Q: What does MACE-MPA-0+D3(BJ) (machine-learned potential) give for W$_{2}$MoSi$_{6}$ (space group #21)?
A: The heat of formation is -0.49 eV per atom.

Task: estimate the SevenNet-l3i5 (machine-learned potential) result for Ba4Ta2O9 (space group P63/m).
Answer: heat of formation -2.96 eV per atom

Q: What does rSCAN give for LaThIr$_{6}$B$_{4}$ (space group #191) (remark: doubtful: it includes the strain energy of another functional's geometry)?
A: The heat of formation is -0.73 eV per atom.

Task: estimate the DFT-LDA result for ordered Sn$_{0.5}$Si$_{0.5}$Ge$_{2}$N$_{4}$ (space group #12).
Answer: heat of formation -0.46 eV per atom

Q: What does DFT-LDA give for Zr3TiN2 (space group Amm2) (remark: doubtful: it includes the strain energy of another functional's geometry)?
A: The heat of formation is -1.56 eV per atom.

Task: estimate the DFT (PBEsol) result for PdPtTe$_{2}$ (space group #11) (remark: doubtful).
Answer: heat of formation -0.32 eV per atom

Q: What does SevenNet-l3i5 (machine-learned potential) give for HfTi$_{2}$N$_{3}$ (space group #71)?
A: The heat of formation is -1.76 eV per atom.

Q: What does PET-MAD-S 1.6 (machine-learned potential) give for a sheet of BiTaSe4 (space group Cm) (1 layer) (remark: doubtful: it includes the strain energy of another functional's geometry)?
A: The heat of formation is -0.46 eV per atom.

Task: estimate the DFT (PBEsol) result for Ti$_{2}$TaVGe$_{2}$Si$_{6}$ (space group #5).
Answer: heat of formation -0.54 eV per atom

Task: estimate the DFT (PBEsol) result for Ti$_{3}$Ni$_{3}$Cd$_{2}$Si (space group #38).
Answer: heat of formation -0.36 eV per atom

Q: What does DFT (PBEsol) give for Hf2Ti6C5 (space group R-3m)?
A: The heat of formation is -0.81 eV per atom.

Task: estimate the PET-MAD-S 1.6 (machine-learned potential) result for D0a Cu$_{3}$Al.
Answer: heat of formation -0.21 eV per atom
When Cu3Al (phase not stated) is measured, the formation enthalpy is -16.8 kcal/mol (298 K).

Task: estimate the DFT (PBEsol) result for BaCd$_{3}$O$_{4}$ (space group #221) (remark: doubtful: it includes the strain energy of another functional's geometry).
Answer: heat of formation -1.22 eV per atom

Task: estimate the WC result for Cd5HgS6 (space group Pm) (remark: doubtful: it includes the strain energy of another functional's geometry).
Answer: heat of formation -0.56 eV per atom

Task: estimate the DFT (PBEsol) result for LaYSc$_{2}$O$_{6}$ (space group #31).
Answer: heat of formation -3.65 eV per atom

Task: estimate the PET-OMat-S (machine-learned potential) result for Na$_{2}$In$_{3}$Sn$_{3}$ (space group #47).
Answer: heat of formation -0.12 eV per atom

Q: What does DFT (PBE) give for Ca2Ag7 (space group Cmcm)?
A: The heat of formation is -0.24 eV per atom.
Experiment gives Ca2Ag7 (Cmcm) a formation enthalpy of -169.2 kJ/mol (Yb2Ag7 type, orthorhombic, solution calorimetry).

Task: estimate the r2SCAN meta-GGA result for a two-dimensional crystal of gallium(II) sulfide (space group #166) (1 layer) (remark: doubtful: it includes the strain energy of another functional's geometry).
Answer: heat of formation -0.78 eV per atom

Task: estimate the MACE-MPA-0 (machine-learned potential) result for Pb$_{4}$SnSe$_{3}$Te$_{2}$ (space group #160).
Answer: heat of formation -0.48 eV per atom

Q: What does WC give for perovskite magnesium metagermanate (remark: doubtful: it includes the strain energy of another functional's geometry)?
A: The heat of formation is -2.14 eV per atom.
As measured, MgGeO3 (phase not stated) has a formation enthalpy of -1208.3 kJ/mol, or -2.5046 eV/atom (298 K).

Task: estimate the MACE-MPA-0 (machine-learned potential) result for a two-dimensional crystal of ScFeCl$_{6}$.
Answer: heat of formation -1.53 eV per atom

Q: What does DFT-LDA give for Ge$_{2}$Sc$_{2}$Se$_{5}$ (space group #164)?
A: The heat of formation is -1.03 eV per atom.

Task: estimate the PBE+D3(BJ) result for Hf$_{2}$ZrS$_{6}$ (space group #162).
Answer: heat of formation -1.68 eV per atom

Task: estimate the PET-OMat-S (machine-learned potential) result for ordered Al$_{0.1}$In$_{0.1}$Ga$_{0.8}$Sb (space group #6).
Answer: heat of formation -0.13 eV per atom

Task: estimate the r²SCAN+rVV10 result for LaSiGeNbO$_{8}$ (space group #119).
Answer: heat of formation -2.81 eV per atom

Q: What does DFT (PBE) give for ordered In$_{1.5}$Al$_{0.5}$O$_{3}$ (space group #146)?
A: The heat of formation is -1.87 eV per atom.

Task: estimate the DFT-LDA result for Ge$_{2}$Bi$_{2}$S$_{5}$ (space group #8).
Answer: heat of formation -0.32 eV per atom

Q: What does MACE-MPA-0 (machine-learned potential) give for ordered Sn$_{0.5}$Si$_{0.5}$O$_{2}$ (space group #5)?
A: The heat of formation is -2.21 eV per atom.

Task: estimate the SevenNet-l3i5 (machine-learned potential) result for Ni$_{2}$PSbS$_{2}$ (space group #4).
Answer: heat of formation -0.33 eV per atom

Q: What does r2SCAN meta-GGA give for Ga$_{4}$CO$_{4}$ (space group #36) (remark: doubtful: it includes the strain energy of another functional's geometry)?
A: The heat of formation is -1.46 eV per atom.

Q: What does r2SCAN meta-GGA give for Ti2WSi2Ge4 (space group C2)?
A: The heat of formation is -0.28 eV per atom.

Q: What does optB86b-vdW give for silicon carbide (space group #40) (remark: doubtful: it includes the strain energy of another functional's geometry)?
A: The heat of formation is 0.73 eV per atom.
Experimentally, SiC (F-43m) has a formation enthalpy of -73.1 kJ/mol (give or take 0.033, at 298 K).